First-principles data

[DFT (PBEsol)] NaLaTe2 in R-3m (remark: without LO-TO splitting): maximum zone-center phonon frequency (no LO-TO splitting) = 154 cm^-1
[r2SCAN+D3(BJ)] CdI2-type SiS2, external pressure of 1.5 GPa (remark: without LO-TO splitting): maximum zone-center phonon frequency (no LO-TO splitting) = 583 cm^-1 [lab value: SiS2 (bulk chain structure of edge-sharing tetrahedra, Ibam) at ambient pressure: highest zone-centre phonon 630 cm⁻¹ (Raman)]
[r2SCAN meta-GGA] LaScGa2 in P4/mmm, No. 123, -1% uniaxial deformation along [001] (remark: without LO-TO splitting): maximum zone-center phonon frequency (no LO-TO splitting) = 202 cm^-1
[r2SCAN meta-GGA] ordered K0.75Rb0.25Br in Cmmm, No. 65, lattice parameters set to K3RbCl4 values (remark: without LO-TO splitting): maximum zone-center phonon frequency (no LO-TO splitting) = 171 cm^-1
[SevenNet-0 (machine-learned potential)] Pt3Ni2Au in P4/mmm, No. 123, external pressure of 7.5 GPa (remark: without LO-TO splitting): maximum zone-center phonon frequency (no LO-TO splitting) = 231 cm^-1
[r2SCAN meta-GGA] Sr2BN2Cl in R-3m, No. 166 (remark: without LO-TO splitting): maximum zone-center phonon frequency (no LO-TO splitting) = 1760 cm^-1
[vdW-DF2] CdSiAs2 in P-4m2, No. 115 (remark: without LO-TO splitting): maximum zone-center phonon frequency (no LO-TO splitting) = 351 cm^-1
[PET-OMat-S (machine-learned potential)] V2N in Pnnm, No. 58 (remark: without LO-TO splitting): maximum zone-center phonon frequency (no LO-TO splitting) = 658 cm^-1
[EAM (force field)] TaW3 in Immm, -1% biaxial strain in the (001) plane (remark: without LO-TO splitting): maximum zone-center phonon frequency (no LO-TO splitting) = 219 cm^-1
[r2SCAN meta-GGA] Rb2LiBi in Cmcm, +2% biaxial strain in the (001) plane (remark: without LO-TO splitting): maximum zone-center phonon frequency (no LO-TO splitting) = 404 cm^-1
[r2SCAN meta-GGA] Ti4IrCu in P4/mmm, No. 123 (remark: without LO-TO splitting): maximum zone-center phonon frequency (no LO-TO splitting) = 341 cm^-1
[HSE06 hybrid DFT] Cd4PbS4Se in R3m, No. 160, lattice parameters set to Cd4HgS4Se values (remark: without LO-TO splitting): maximum zone-center phonon frequency (no LO-TO splitting) = 324 cm^-1
[r2SCAN meta-GGA] ramsdellite TiO2 in Pnma (remark: without LO-TO splitting): maximum zone-center phonon frequency (no LO-TO splitting) = 864 cm^-1 [lab value: TiO2 (rutile, P42/mnm): highest zone-centre phonon 826 cm⁻¹ (Raman)]
[DFT (PBEsol)] Y3LuB4 in Cm, No. 8, biaxially strained by +0.8% in the (001) plane (remark: without LO-TO splitting): maximum zone-center phonon frequency (no LO-TO splitting) = 938 cm^-1
[MACE-MPA-0 (machine-learned potential)] AgGaSeTe in Cc, No. 9 (remark: without LO-TO splitting): maximum zone-center phonon frequency (no LO-TO splitting) = 207 cm^-1
[PET-OMat-S (machine-learned potential)] Gd2Si2O7 in C2/m, No. 12, external pressure of 5 GPa (remark: without LO-TO splitting): maximum zone-center phonon frequency (no LO-TO splitting) = 1059 cm^-1
[DFT (PBEsol)] Ga3Al3P2As4 in P3m1, No. 156 (remark: without LO-TO splitting): maximum zone-center phonon frequency (no LO-TO splitting) = 434 cm^-1
[r2SCAN meta-GGA] CsNa2RhCl6 in R-3, No. 148, external pressure of 2 GPa (remark: without LO-TO splitting): maximum zone-center phonon frequency (no LO-TO splitting) = 324 cm^-1
[r2SCAN meta-GGA] CaBi2O6 in P-31m, No. 162, biaxially strained by +0.5% in the (0001) plane (remark: without LO-TO splitting): maximum zone-center phonon frequency (no LO-TO splitting) = 575 cm^-1
[rev-vdW-DF2] SbH in Ama2 (remark: without LO-TO splitting): maximum zone-center phonon frequency (no LO-TO splitting) = 1791 cm^-1
[DFT (PBEsol)] NbPtAl2 in P4/mmm (remark: without LO-TO splitting): maximum zone-center phonon frequency (no LO-TO splitting) = 342 cm^-1
[HISS+SOC] rhombohedral GeTe, sheared by +1.5% between the [0001] and [1-100] axes (remark: doubtful: the differences between the cells may be largely numerical noise or rounding; without LO-TO splitting): maximum zone-center phonon frequency (no LO-TO splitting) = 172 cm^-1 [lab value: unstrained GeTe (R3m): highest zone-centre phonon 123 cm⁻¹ (Raman)]
[HSE06 hybrid DFT] Rh2CdIn3 in Fmmm, No. 69 (remark: without LO-TO splitting): maximum zone-center phonon frequency (no LO-TO splitting) = 232 cm^-1
[DFT (PBEsol)] Sr2GaO3H in I4mm, No. 107 (remark: without LO-TO splitting): maximum zone-center phonon frequency (no LO-TO splitting) = 898 cm^-1